First-principles data

Task: estimate the HSE06@PBE result for InGa2P3 (I-4m2) (-3.6% uniaxial strain along [100], other dimensions held).
Answer: calculated minimum direct band gap 1.956 eV

Q: What does HSE06@PBE give for ZnCdMgO₃ (P3m1) (-3% biaxial strain parallel to (0001))?
A: The calculated minimum direct band gap is 2.748 eV.

Q: What does DFT-HSE06 give for Ti₂AlCuO₆ (R3)?
A: The calculated minimum direct band gap is 2.224 eV.

Q: What does GW (G0W0 from PBEsol) give for RbKTiCl6 (F-43m) (+0.5% uniaxial strain along [001])?
A: The calculated minimum direct band gap is 4.705 eV.

Q: What does DFT-HSE06 give for CaNa₂H₂Cl₂ (P4/mmm)?
A: The calculated minimum direct band gap is 3.846 eV.

Task: estimate the DFT-PBE result for SnHf₂SiO₈ (I4̄m2) (+3% biaxial strain parallel to (001)).
Answer: calculated minimum direct band gap 3.597 eV

Task: estimate the DFT-r2SCAN result for TiSi₂O₆ (C2) (-1% biaxial strain parallel to (100)).
Answer: calculated minimum direct band gap 4.799 eV

Task: estimate the GW (G0W0 from LDA) result for HfO₂ (P4₂/nmc).
Answer: calculated minimum direct band gap 6.591 eV
In the lab, HfO2 (monoclinic, P21/c) shows a smallest direct gap of 5.61 eV (powder, 300 K, diffuse reflectance).